First-principles data

When Mg2TaN3 (space group C2/m) is calculated with PET-MAD-S 1.6+D3(BJ) (machine-learned potential), the lowest zone-center optical phonon frequency (negative if imaginary) is 46.11 cm-1. We ran r2SCAN meta-GGA on NaGaAs (space group C2/m, no. 12) and found that its lowest zone-center optical phonon frequency (negative if imaginary) is 84.69 cm-1. When zinc blende InP (space group F$\bar{4}$3m, no. 216) (-2% (110) biaxial strain) is calculated with LDA+SOC, the lowest zone-center optical phonon frequency (negative if imaginary) is 311.8 cm-1. We ran HSE06 hybrid DFT on PbRu$_2$O$_6$ (space group P$\bar{3}$1m, no. 162) and found that its lowest zone-center optical phonon frequency (negative if imaginary) is -111.8 cm-1. As measured, KNaNb2O6 (alloy, Amm2) has an electronic permittivity of 4.8 (99% dense, 295 K, oscillator fit to infrared reflectivity and THz spectra). As measured, Na0.5K0.5NbO3 (alloy, Amm2) has a refractive index of 2.23 (film, at 670 nm, along c, 298 K, approximate value, waveguide refractometry). When KNaNb2O6 (space group R3m) is calculated with DFT (PBEsol), the lowest zone-center optical phonon frequency (negative if imaginary) is -30.92 cm-1, the average ε$_∞$ is 5.444, the orientationally averaged refractive index in the long-wavelength limit is 2.333 and the birefringence n$_∥$ − n$_⊥$ relative to the optic axis is -0.089. We ran r2SCAN meta-GGA on Ta$_2$GaC MAX phase (-1.2% (0001) biaxial strain) and found that its lowest zone-center optical phonon frequency (negative if imaginary) is 63.32 cm-1. When Y2ScInN4 (space group P4/mmm) is calculated with r2SCAN meta-GGA, the lowest zone-center optical phonon frequency (negative if imaginary) is -133.0 cm-1. We ran SevenNet-l3i5 (machine-learned potential) on RuCo$_3$ (space group R$\bar{3}$m, no. 166) and found that its lowest zone-center optical phonon frequency (negative if imaginary) is 70.35 cm-1. When LiRh$_2$Mg (space group Fm$\bar{3}$m, no. 225) is calculated with optB86b-vdW, the lowest zone-center optical phonon frequency (negative if imaginary) is 118.8 cm-1. When Sn5Ge4Si3 (space group P3m1) is calculated with r2SCAN meta-GGA, the lowest zone-center optical phonon frequency (negative if imaginary) is 29.75 cm-1. We ran PET-MAD-S 1.6 (machine-learned potential) on SrHgSn (space group P6$_3$mc, no. 186) (-2% uniaxial strain parallel to [0001]) and found that its lowest zone-center optical phonon frequency (negative if imaginary) is 56.42 cm-1. When In$_3$AsS$_3$ (space group Cm, no. 8) is calculated with r²SCAN+D4, the lowest zone-center optical phonon frequency (negative if imaginary) is 32.48 cm-1.